Calculated properties

| Formula | Space group | Case | Method | Remark | Result | measured |
|---|---|---|---|---|---|---|
| tetragonal magnesium aluminum titanium oxide MgAl2TiO6 | P4/mmm, no. 123 | - | GGA-PBEsol | - | density 3.963 g/cm³; mean distance to the nearest neighbour 1.937 Å; lattice constant a 3.581 Å; lattice constant c 7.259 Å; mean distance from the Mg site to its 12 nearest neighbours 2.647 Å | - |
| InGaSb2 | P3m1 | +4.5% shear strain between [11-20] and [1-100] | GGA-PBEsol | - | energy relative to the unstrained cell 4.593 meV/atom; shear stress 1.024 GPa | - |
| monoclinic HfGe3O8 | C2/m, no. 12 | with the lattice vectors of HfTi3O8 | GGA-PBE | - | calculated band gap 1.32 eV | - |
| trigonal tantalum niobium tungsten carbide TaNb2WC2 | P3m1, no. 156 | P3m1 ordered phase, 40% dissimilar pairs | PET-OMAD-S (machine-learned potential) | - | volume 13.3 Å³/atom | - |
| orthorhombic HgBe3S2Se2 | Pmm2, no. 25 | +1% isotropic strain within the (010) plane | r²SCAN | - | longest distance from Be to its first shell of neighbours 2.254 Å; strain normal to the (010) plane -0.613 % | - |
| trigonal AlMo intermetallic | P3m1, no. 156 | - | r²SCAN | - | density of states within about 0.2 eV of the Fermi level 0.837 states/eV per atom | - |
| gallium nitride GaN | - | - | GGA-PBE | - | lowest optical phonon at the zone centre (negative if imaginary) 137.6 cm⁻¹; mean electronic relative permittivity 5.991 | electronic permittivity = 5.35 (wurtzite, high-frequency) |
| monoclinic indium gallium aluminum antimonide In3Ga2AlSb6 | Cm, no. 8 | - | GGA-PBE | - | volume 33.2 Å³/atom | - |
| trigonal InGa3Se3S | P3m1, no. 156 | +1.5% isotropic strain within the (0001) plane | PBE+D3(BJ) | - | lattice constant a 3.850 Å; lattice constant c 15.79 Å; density 4.860 g/cm³; mean distance to the nearest neighbour 2.507 Å; shortest distance from Ga to its first shell of neighbours 2.427 Å; longest distance from Ga to its first shell of neighbours 2.613 Å | - |
| orthorhombic Ti2SeS | Imm2, no. 44 | +1.5% isotropic strain within the (100) plane | GGA-PBE | - | lattice constant a 3.310 Å; lattice constant b 6.726 Å; lattice constant c 5.884 Å; density 5.243 g/cm³; mean distance to the nearest neighbour 2.542 Å; shortest distance from Ti to its first shell of neighbours 2.534 Å | - |
| ferroelectric orthorhombic HfO2 | - | - | SevenNet-l3i5 (machine-learned potential) | - | volume 11.3 Å³/atom | HfO2 (P21/c): volume = 11.53 Å³/atom (diffraction) |
| Sn3SiGe4 | R3 | - | MACE-MPA-0 (machine-learned potential) | - | volume 25.2 Å³/atom | - |
| Mo2V2S5Se3 | P3m1 | -0.8% uniaxial strain along [1-100] | PBE+D3(BJ) | - | mean transverse strain 0.159 % | - |
| trigonal In4Te2SeS | P3m1, no. 156 | P3m1 ordered phase, 0% dissimilar pairs | PBE+D3(BJ) | - | volume 31.4 Å³/atom | - |
| tetragonal calcium gold gallium oxide Ca2AuGaO4 | P4/mmm, no. 123 | - | GGA-PBE | - | density of states within about 0.2 eV of the Fermi level 0.147 states/eV per atom | - |
| monoclinic indium copper oxide InCuO | C2/c, no. 15 | - | GGA-PBEsol | doubtful | lattice constant b 6.526 Å | - |